DFT results

Q: What does HSE06 hybrid DFT give for α-Li3N (+1% biaxial strain parallel to (0001))?
A: The calculated smallest direct gap is 2.201 eV.

Q: What does mBEEF give for W2FeB2 (P4/mbm) (+1.5% uniaxial strain along [001])?
A: The density of states within about 0.2 eV of the Fermi level is 0.407 states/eV per atom, the spin polarisation near the Fermi level is -19.03 % and the largest spin moment on one atom is 1.861 μB.

Task: estimate the OFR2 result for RhCuF6 (C2/m) (C2/m ordered phase, 100% dissimilar pairs).
Answer: density of states within about 0.4 eV of the Fermi level 0.511 states/eV per atom, spin polarisation near the Fermi level -75.84 % and largest spin moment on one atom 0.768 μB

Task: estimate the DFT (PBEsol) result for Sn2BiScSe2S3 (Cm) (+3.6% biaxial strain parallel to (001)).
Answer: mean electron effective mass 0.24 m_e

Q: What does HSE06 hybrid DFT give for Mg2Y2O5 (P6_3/mmc) (keeping the Mg2Sc2O5 lattice)?
A: The calculated smallest direct gap is 4.883 eV.

Task: estimate the r2SCAN meta-GGA result for Ba3Au2Zn2P4 (P-3m1) (-3% biaxial strain parallel to (0001)).
Answer: strain normal to the (0001) plane 2.674 %

Q: What does mBEEF give for rock-salt PuSb (+0.75% biaxial strain parallel to (001))?
A: The net magnetic moment is 2.51 μB/atom.
In the lab, unstrained PuSb (Fm-3m) shows a saturation moment per atom of 0.34 μB (single crystal, 5 K, SQUID magnetization).

Task: estimate the DFT-LDA result for ScTiRu (Pmmm).
Answer: density of states within about 0.4 eV of the Fermi level 0.958 states/eV per atom

Task: estimate the SevenNet-0 (machine-learned potential) result for Zn5CuSiO8 (Immm) (remark: without LO-TO splitting).
Answer: highest zone-center phonon frequency 587 cm-1

Task: estimate the MACE-MPA-0 (machine-learned potential) result for CoAg6Al (P4/mmm) (+0.75% biaxial strain parallel to (001)).
Answer: volume 16.8 Å³/atom

Q: What does HSE06 hybrid DFT give for PbO (Fm-3m)?
A: The volume is 17.6 Å³/atom.
Experimentally, PbO (P4/nmm) has a volume of 19.88 Å³/atom (300 K, diffraction).

Task: estimate the DFT (PBEsol) result for CaGeSeO6 (P312).
Answer: formation energy -1.73 eV/atom

Task: estimate the DFT (PBEsol) result for C3H9Br2ISe (C2/c) (remark: without LO-TO splitting).
Answer: highest zone-center phonon frequency 3089 cm-1

Task: estimate the r2SCAN meta-GGA result for YCoGe (P63/mmc) (remark: doubtful: it relaxed to a cell whose proportions differ from the given one's by over 8%).
Answer: formation energy -0.55 eV/atom

Task: estimate the DFT (PBEsol) result for V4CrSe4 (I4/m).
Answer: volume 16.1 Å³/atom

Task: estimate the r2SCAN meta-GGA result for HgCd4SSe4 (R3m) (on the lattice of HgZn4SSe4).
Answer: calculated smallest direct gap 0.774 eV

Task: estimate the DFT (PBEsol) result for RbGdTe2 (R-3m).
Answer: lowest optical phonon at the zone centre (negative if imaginary) 63.96 cm⁻¹

Task: estimate the r2SCAN+D3(BJ) result for Ag2SiO3 (P2_12_12_1) (+1.5% biaxial strain parallel to (001)).
Answer: calculated smallest direct gap 1.037 eV

Q: What does MACE-MPA-0 (machine-learned potential) give for UAsS (I4/mmm)?
A: The volume is 20.2 Å³/atom.
In experiments on UAsS (P4/nmm), the volume is 20.18 Å³/atom (diffraction).

Task: estimate the DFT (PBEsol) result for Co3PtCu (R3m) (under 5 GPa).
Answer: calculated band gap 0.00 eV

Task: estimate the HSE06 hybrid DFT result for Zr2NiGeSi (C2/m) (-1.2% biaxial strain parallel to (001)).
Answer: density of states within about 0.2 eV of the Fermi level 0.401 states/eV per atom, energy relative to the unstrained cell 4.270 meV/atom and mean in-plane stress, positive in tension -3.743 GPa

Task: estimate the PET-OMat-S (machine-learned potential) result for TiTa4Fe5 (P4/mmm).
Answer: shear modulus (Hill average) 64.18 GPa, Young's modulus (Hill average) 173.8 GPa, elastic constant C11 282.4 GPa, elastic constant C12 152.4 GPa, elastic constant C13 155.4 GPa and elastic constant C33 294.5 GPa

Task: estimate the RPA@r2SCAN result for PdCu4Ag (F-43m).
Answer: formation energy -0.01 eV/atom

Task: estimate the r2SCAN meta-GGA result for ordered NaIn0.5Al0.5Se2 (I-4).
Answer: hole mass (harmonic mean over directions) 0.635 m_e, shear modulus (Hill average) 9.29 GPa, Young's modulus (Hill average) 25.18 GPa, elastic constant C11 58.90 GPa and elastic constant C12 24.61 GPa

Task: estimate the HSE06 hybrid DFT result for In4GaP4Bi (R3m) (-3% biaxial strain parallel to (0001)).
Answer: calculated band gap 0.00 eV

Task: estimate the HSE06 hybrid DFT result for Hf6CuAuAl4 (I4/mmm).
Answer: bulk modulus 120 GPa

Task: estimate the AM05 result for BiSF (P4/nmm).
Answer: elastic constant C33 164.9 GPa, elastic constant C44 23.14 GPa and Poisson's ratio (Hill average) 0.338

Q: What does r2SCAN+rVV10 give for Pt3Ge (P6_3/mmc)?
A: The calculated band gap is 0.00 eV.

Q: What does DFT (PBEsol) give for Hf4GaGeSi2 (P-6m2)?
A: The bulk modulus is 117 GPa.

Task: estimate the optB88-vdW result for Mg4Hf4Cu3AgZn4 (P-43m) (remark: doubtful).
Answer: density of states within about 0.4 eV of the Fermi level 0.378 states/eV per atom

Task: estimate the DFT (PBEsol) result for Hf3Ti2In3 (Immm).
Answer: volume 19.9 Å³/atom

Task: estimate the DFT (PBEsol) result for Ag2CuS2 (P2_1/c).
Answer: density of states within about 0.2 eV of the Fermi level 0.389 states/eV per atom, shear modulus (Hill average) 12.51 GPa, Young's modulus (Hill average) 35.50 GPa, Poisson's ratio (Hill average) 0.419, longitudinal speed of sound in a polycrystal 3.691 km/s and transverse speed of sound in a polycrystal 1.377 km/s